DFT results

According to MACE-MPA-0 (machine-learned potential), manganese(III) fluoride (Pm-3m, no. 221) has a volume of 15.2 Å³/atom. Experiment gives MnF3 (C2/c) a volume of 12.55 Å³/atom (diffraction).
At the HISS level, SiZn2 (Fm-3m, no. 225) shows a bulk modulus of 82 GPa.
At the PBEsol level, N5Nb2TaTi2 (P3m1, no. 156) shows a bulk modulus of 314 GPa.
According to PBEsol, Mg3Mo2Rh6W (Cmmm, no. 65) has a formation energy of -0.31 eV/atom.
At the PET-MAD-S 1.6+D3(BJ) (machine-learned potential) level, CdLiRbS2 (I-4m2, no. 119) shows a shear modulus (Hill average) of 15.67 GPa, a Young's modulus (Hill average) of 39.75 GPa, an elastic constant C11 of 67.08 GPa, an elastic constant C12 of 9.32 GPa, an elastic constant C13 of 15.05 GPa and an elastic constant C33 of 46.51 GPa.
At the r2SCAN level, AlNaSe2 (C2, no. 5) (ε_[010] = +2.4%, uniaxial) shows an energy relative to the unstrained cell of 1.311 meV/atom and a uniaxial stress, positive in tension of 0.467 GPa.
At the MACE-MPA-0 (machine-learned potential) level, CdCu2O3 (Pmmn, no. 59) shows a highest zone-centre vibration of the computed cell of 514.2 cm⁻¹.
At the PBEsol level, Pd3Zn (Pm-3m, no. 221) shows a volume of 14.2 Å³/atom.